DFT results

SCAN+rVV10 gives LuScRh2Te2 in P-4m2 a formation energy of -1.23 eV/atom. PET-MAD-S 1.6 (machine-learned potential) predicts that TaMo2S3Se3 in Cm, no. 8 (remark: doubtful: it includes the strain energy of another functional's geometry) has a formation energy of -0.96 eV/atom. DFT-r2SCAN predicts that Al7N5P2 in I-4m2, no. 119 has a formation energy of -1.17 eV/atom. PET-OMat-S (machine-learned potential) gives Ni6AlTe2 in I4mm, no. 107 a formation energy of -0.29 eV/atom. SevenNet-0 (machine-learned potential) predicts that Ru3Ag2Mn7 in P3m1, no. 156 has a formation energy of 0.24 eV/atom. DFT-PBEsol gives Ni7AuIn4 in P-6m2 a formation energy of -0.01 eV/atom. DFT-PBEsol gives MgSc2N in P63/mmc a formation energy of -1.05 eV/atom. r²SCAN+rVV10 gives Ag8Cd in I4/mmm, no. 139 a formation energy of -0.02 eV/atom. SCAN gives ordered In1.5Al0.5NP in Pmm2, no. 25 (remark: doubtful: it includes the strain energy of another functional's geometry) a formation energy of -0.24 eV/atom. DFT-HSE06 predicts that SrAuO2 in Cmmm (remark: doubtful: it includes the strain energy of another functional's geometry) has a formation energy of -1.42 eV/atom. SOGGA predicts that TiPt3 in Pmmn, no. 59 has a formation energy of -0.84 eV/atom. DFT-r2SCAN predicts that AgMnSi in P4/nmm has a formation energy of 0.03 eV/atom. vdW-DF-cx gives ZrTaGaC in P3m1, no. 156 (remark: doubtful: it includes the strain energy of another functional's geometry) a formation energy of -0.74 eV/atom. DFT-HSE06 predicts that V3O in I-42m, no. 121 (remark: doubtful: it includes the strain energy of another functional's geometry) has a formation energy of -0.65 eV/atom. DFT-PBEsol predicts that Co6HfTaTiSi6 in Fmm2, no. 42 has a formation energy of -0.70 eV/atom. DFT-r2SCAN predicts that Sc4Se in Cmce, no. 64 has a formation energy of -0.58 eV/atom. PET-OMat-S (machine-learned potential) gives Zr4Nb4Mo in I4/mmm, no. 139 a formation energy of 0.04 eV/atom. DFT-HSE06 predicts that Pd8HgGe2 in C2/m, no. 12 (remark: doubtful: it includes the strain energy of another functional's geometry) has a formation energy of -0.51 eV/atom. DFT (LDA) gives Ta2MnIn in P4/mmm, no. 123 (remark: doubtful: it includes the strain energy of another functional's geometry) a formation energy of 0.01 eV/atom. DFT-PBEsol predicts that CaAs2O4 in I4/mmm (remark: doubtful: two programs disagree under PBEsol) has a formation energy of -1.66 eV/atom. DFT-r2SCAN gives ZrV2Ti3Ge2Si in Amm2, no. 38 a formation energy of -0.56 eV/atom. DFT-HSE06 gives MgTi3Ir4 in R-3m, no. 166 a formation energy of -0.92 eV/atom. DFT-PBEsol gives CaTe2O5 in C2/c, no. 15 a formation energy of -1.70 eV/atom. DFT-PBEsol gives α-cadmium sulfate a formation energy of -1.46 eV/atom. As measured, it has a formation enthalpy of -933.2 kJ/mol (powder, standard thermochemical table). DFT-r2SCAN gives ZrVCu2Ge4 in P4mm, no. 99 a formation energy of -0.29 eV/atom. r²SCAN+rVV10 gives Ti3S4Te2 in P-3m1 a formation energy of -1.34 eV/atom. DFT-PBEsol predicts that PbBi2O6 in P-31m, no. 162 has a formation energy of -0.98 eV/atom. r²SCAN+D3(BJ) gives InAsS in C2/m, no. 12 a formation energy of -0.46 eV/atom. AM05 gives Tl2PdSe2 in Immm (remark: doubtful: it includes the strain energy of another functional's geometry) a formation energy of -0.35 eV/atom. MACE-MPA-0 (machine-learned potential) predicts that Pb3SnMgTe5 in R3m, no. 160 has a formation energy of -0.48 eV/atom. optB88-vdW gives TiIr2 in Fd-3m a formation energy of -0.38 eV/atom. MACE-MPA-0 (machine-learned potential) gives Pt3AgSi6 in R-3m, no. 166 a formation energy of -0.31 eV/atom.